First-principles data

Within GLLB-SC, CdGa₂O₆Pb (space group #148) (at p = 3 GPa) (remark: doubtful) is found to have a hole effective mass (harmonic mean over directions) of 2.109 m0.

hexagonal FeGe (space group P6/mmm) was studied in DFT (PBEsol), where its heat of formation equals -0.20 eV atom⁻¹.

La2TiO5 (space group Pnma) was studied in vdW-DF-C09, where its calculated minimum direct band gap equals 3.568 eV.

ordered WS₀.₇₅Se₁.₂₅ (space group #156) (under biaxial strain of +2% in the (0001) plane, other dimensions fixed) was studied in PET-MAD-S 1.6+D3(BJ) (machine-learned potential), where its energy relative to the unstrained structure equals 12.47 meV per atom and its avg. in-plane stress (+ = tension) equals 4.930 GPa.

Within DFT (PBEsol), ordered ZrGe₀.₅Si₀.₅O₄ (space group #82) ((110) plane strained biaxially by -1.5%) is found to have a calculated minimum direct band gap of 4.080 eV.

As₂TiW (space group #44) ((010) plane strained biaxially by -0.5%) was studied in optB88-vdW (remark: without LO-TO splitting), where its highest optical phonon frequency at Γ equals 318 1/cm.

Within PBE0@PBE, BaSrCaMgSi2O8 (space group P3m1) (-3% uniaxial strain along [0001]) is found to have a calculated band gap E_g of 7.34 eV.

Ga₂N₅Sc₂Y (space group #44) (uniaxial strain ∥ [001]: +1.6%, transverse dimensions constant) was studied in DFT (r2SCAN), where its hole effective mass (harmonic mean over directions) equals 0.457 m0, its energy relative to the unstrained structure equals 3.269 meV per atom and its uniaxial tensile stress (negative in compression) equals 5.433 GPa.

Ge₂InS₅Sb (space group #156) was studied in rVV10, where its effective mass of electrons equals 0.44 m0.

AuCoSn₈ (space group #21) was studied in optB86b-vdW, where its heat of formation equals -0.12 eV atom⁻¹.

Within revPBE+D3(BJ), tetragonal lanthanum dicarbide (space group #139) (at p = 2 GPa) is found to have a N(E) within ~0.2 eV of E_F of 0.338 states/eV per atom and a ⟨v_F⟩ of 7.282 10⁵ m/s.

N₄NbRu₂V (space group #8) ((001) plane strained biaxially by -1.2%) was studied in DFT (r2SCAN), where its N(E) within ~0.2 eV of E_F equals 0.454 states/eV per atom, its energy relative to the unstrained structure equals 3.942 meV per atom and its avg. in-plane stress (+ = tension) equals -5.709 GPa.

olivine magnesium orthosilicate (+1.5% [100] uniaxial strain) was studied in rigid-ion Morse (force field), where its energy relative to the unstrained structure equals 1.020 meV per atom and its uniaxial tensile stress (negative in compression) equals 2.017 GPa.

GeSiO4 (space group P63mc) was studied in DFT (PBEsol), where its effective mass of electrons equals 0.49 m0.

lithium manganese arsenate (LiMnAsO₄) (space group #82) was studied in PBE+U, where its net magnetization equals 0.71 μB per atom.

Within DFT (PBE), TaRhCo2 (space group P4/mmm) is found to have a N(E) within ~0.2 eV of E_F of 0.803 states/eV per atom and a ⟨v_F⟩ of 3.197 10⁵ m/s.

Within DFT (PBE), KMgBi (space group P4/nmm) (+2.25% shear strain between [100] and [001]) (remark: without LO-TO splitting) is found to have a highest optical phonon frequency at Γ of 242 1/cm.

cubic lead titanate (space group #221) (Pmmm initial structure) was studied in DFT (LDA), where its atomic volume equals 11.7 A^3/atom. Experiment gives PbTiO3 (P4mm) a volume of 12.67 Å³/atom (158 K, diffraction).

Ca3BiTaO7 (space group I4mm) (at 0.5 GPa) was studied in PBE+D3(BJ), where its a-axis length equals 3.858 angstrom, its lattice constant c equals 25.74 angstrom, its density equals 5.394 g/cm³, its average nearest-neighbor distance equals 2.101 angstrom, its shortest bond length from Ta to its first coordination sphere equals 1.925 angstrom and its first-shell Ta bond distance (max.) equals 2.077 angstrom.

ordered Cs₂Hg₀.₅Cd₀.₅Te (space group #166) ((0001) plane strained biaxially by -2%) was studied in PET-OMAD-S (machine-learned potential), where its atomic volume equals 41.1 A^3/atom.

AuSn₃Zr₅ (space group #193) was studied in DFT (r2SCAN), where its heat of formation equals -0.66 eV atom⁻¹.

B2 lithium auride was studied in PBE+D3(BJ) (remark: doubtful), where its ⟨v_F⟩ equals 8.599 10⁵ m/s.

Within HSE06@PBE, As₄O₃Si₃Y₂ (space group #113) is found to have a calculated minimum direct band gap of 2.020 eV.

AlIn₂N₃ (space group #12) was studied in r2SCAN0, where its calculated minimum direct band gap equals 3.441 eV.

ZnNi2O4 (space group Fd-3m) (no spin) was studied in AM05 (remark: doubtful: it includes the strain energy of another functional's geometry), where its E − E(FM start) equals 59.79 meV per Ni atom.

Within HSE06@PBE, a 2D sheet of ordered ZrS₁.₅Se₀.₅ is found to have an ionisation energy of 6.62 eV.

ordered AlP₀.₅As₀.₅ (space group #160) was studied in GFN1-xTB (tight binding), where its elastic constant C44 equals 29.46 GPa, its VRH Poisson's ratio equals 0.290, its theoretical Vickers hardness (H_v, empirical model) equals 5.071 GPa, its polycrystalline longitudinal sound velocity equals 6.057 km/s, its v_t (polycrystal) equals 3.294 km/s and its θ_D from the mean sound velocity equals 393.8 K.

Li₃NbO₈V₃ (space group #12) ((001) plane strained biaxially by -1.5%) was studied in DFT (PBEsol), where its atomic volume equals 9.3 A^3/atom.

CoInNi (space group #194) was studied in DFT (PBEsol) (remark: doubtful), where its atomic volume equals 13.4 A^3/atom.

Within PET-OMat-S (machine-learned potential), Ba2PCl (space group R-3m) (-1.6% uniaxial strain along [11-20]) is found to have an energy relative to the unstrained structure of 1.227 meV per atom and a uniaxial tensile stress (negative in compression) of -0.682 GPa.

Within MACE-MPA-0 (machine-learned potential), Au₃CsSe₂ (space group #164) is found to have an elastic constant C44 of 4.89 GPa, a VRH Poisson's ratio of 0.314, a polycrystalline longitudinal sound velocity of 1.253 km/s, a v_t (polycrystal) of 0.653 km/s and a θ_D from the mean sound velocity of 67.17 K.

CPbSiSn (space group #25) was studied in DFT (PBE) (remark: doubtful: it includes the strain energy of another functional's geometry), where its heat of formation equals 0.40 eV atom⁻¹.